Calculated properties

According to r²SCAN+rVV10, AgBi2Cl8 [P-1] has a largest on-site spin moment (sphere-integrated) of 0.36 μB.
At the r²SCAN+U+rVV10 level, Tl₂AgCuCl₆ [I4/mmm] shows a largest on-site spin moment (sphere-integrated) of 0.29 μB.
At the r²SCAN+U level, CaVSi₂O₆ [C2/c] shows a largest on-site spin moment (sphere-integrated) of 2.23 μB.
At the r2SCAN level, CuB4O7 [Cmcm] shows a largest on-site spin moment (sphere-integrated) of 0.72 μB.
According to r²SCAN+U+rVV10, K₂WBr₄F₂ [C2/m] has a largest on-site spin moment (sphere-integrated) of 0.86 μB.
At the r2SCAN level, VPt₉Zn₂ [P4/mmm] shows a largest on-site spin moment (sphere-integrated) of 1.12 μB.
According to r²SCAN+rVV10, CH₆MnN₁₀ [P2₁/c] has a largest on-site spin moment (sphere-integrated) of 4.03 μB and an energy change from the most favourable altermagnetic order to the most favourable competing order of -48 meV per magnetic atom.
At the r²SCAN+rVV10 level, KGdSeS [R3m] shows a largest on-site spin moment (sphere-integrated) of 6.97 μB.
At the r2SCAN level, Ti₄Co₂Ga₅ [P2/m] shows a largest on-site spin moment (sphere-integrated) of 0.79 μB.
According to r²SCAN+U+rVV10, MgFe₂Br₈ [C2/m] has a largest on-site spin moment (sphere-integrated) of 3.85 μB.
According to r²SCAN+rVV10, CrTi₃Se₈ [R3̄m] has a largest on-site spin moment (sphere-integrated) of 2.71 μB.
According to r2SCAN, KLiMnN₂ [C2/m] has a largest on-site spin moment (sphere-integrated) of 2.07 μB.
At the r2SCAN level, Fe₅Te₄ [C2/m] shows a largest on-site spin moment (sphere-integrated) of 2.96 μB.
At the r²SCAN+U+rVV10 level, C4H6CoO6 [P21/c] shows a largest on-site spin moment (sphere-integrated) of 2.61 μB, a splitting between spin-up and spin-down bands averaged over the top 1 eV of filled states of 0.019 eV, an average spin splitting within 1 eV above the conduction band minimum of 0.004 eV and an energy change from the most favourable altermagnetic order to the most favourable competing order of -0.1 meV per magnetic atom.
At the r²SCAN+U level, MoO(PO4) [Cc] shows a largest on-site spin moment (sphere-integrated) of 0.43 μB and an energy change from the most favourable altermagnetic order to the most favourable competing order of -4.5 meV per magnetic atom.
At the r²SCAN+U level, YCoF6 [C2] shows a largest on-site spin moment (sphere-integrated) of 3.17 μB.
According to r²SCAN+rVV10, PuP2S6 [P42/m] has a largest on-site spin moment (sphere-integrated) of 4.12 μB.
According to r2SCAN, Fe₃Rh₁₂Zn [P4/mmm] has a largest on-site spin moment (sphere-integrated) of 3.36 μB.
According to r2SCAN, YbBi₂O₄Br [P4/mmm] has a largest on-site spin moment (sphere-integrated) of 0.90 μB.
At the r2SCAN level, LaMnIrSi2 [I-4m2] shows a largest on-site spin moment (sphere-integrated) of 3.31 μB.
At the r2SCAN level, Cs2RbHg3F12 [C2] shows a largest on-site spin moment (sphere-integrated) of 0.29 μB.
At the r²SCAN+U level, Na₃NiSc₂O₆ [C2/m] shows a largest on-site spin moment (sphere-integrated) of 1.06 μB.
According to r²SCAN+U+rVV10, Na6MnBr6Cl2 [Fm-3m] has a largest on-site spin moment (sphere-integrated) of 4.58 μB.
At the r²SCAN+rVV10 level, PuBi [Fm3̄m] shows a largest on-site spin moment (sphere-integrated) of 5.05 μB. As measured, it has an ordered moment of 0.5 μB (for Pu).